We ran r2SCAN+rVV10 on NaSbTeO6 (space group P321, trigonal) and found that its computed bandgap energy is 2.3 eV. Measurements on NaVO3 (C2/c) find a band gap of 3.1 eV (powder, 295 K, diffuse reflectance). We ran HSE06 on NaVO3 (space group R3c) and found that its computed bandgap energy is 3.4 eV. We ran HSE06 on FeRu3Si6 (space group Pbcn) and found that its computed bandgap energy is 1.3 eV. In the lab, AgAlSe2 (I-42d) shows a band gap of 2.7 eV (powder, diffuse reflectance). When AgAlSe2 (space group Pna2_1, orthorhombic) is calculated with HSE06, the computed bandgap energy is 2.5 eV.